First-principles data

crystal & symmetry & system & functional & remark & calculated lowest direct band-gap energy E_dir [eV] & experiment \\
\hline
ordered Mg0.5Zn0.5O(11-20) slab & P3m1 & film 8.2 angstroms in thickness & HSE06@PBE & - & 3.793 & Mg0.5Zn0.5O (alloy, P63mc): band gap 4.5 eV (film) \\
lithium silver antimonide (Li2AgSb) & Cmcm & (100) face, film 8.1 angstroms in thickness & HSE06@PBE & - & 0.817 & - \\
BaHCl & - & slab cut parallel to the (100) plane, roughly 9 angstroms thick & PBE0@PBE & - & 5.450 & - \\
Li3LaBi2 intermetallic & - & slab cut parallel to the (10-10) plane, ≈12 Å thick, Li → Ag substitution at the outermost Li sites & GGA-PBEsol & doubtful: the gap is so narrow that the bands may be crossed or inverted & 0.149 & - \\
zinc-blende AlP(110) slab & F-43m & film 15.6 angstroms in thickness & HSE06 & - & 2.398 & bulk AlP (zincblende, F-43m): smallest direct gap 3.62 eV (298 K) \\
GaBAs2 & R3m & - & HSE03 & - & 0.817 & - \\
Pb3Se2Te & C2/c & - & HSE06 & - & 0.978 & - \\
β-Ge3N4(0001) slab & - & film 4.7 angstroms in thickness & HSE06@PBE & - & 1.373 & - \\
ordered Ga0.5Al0.5BN2 & Cm & - & PBE0@PBE & - & 6.084 & - \\
calcium cadmium phosphide (CaCd2P2) & P-3m1 & - & PBE0@PBE & - & 2.200 & band gap 1.58 eV (powder, photoluminescence) \\
rhombohedral BiI3 & - & 2D form, 1-layer & PBE0@PBE & - & 4.204 & bulk BiI3 (R-3): smallest direct gap 1.96 eV (single crystal, spectroscopic ellipsometry) \\
HfSeS & P3m1 & 2D form, N = 3 layers & HSE06@PBE & - & 2.476 & - \\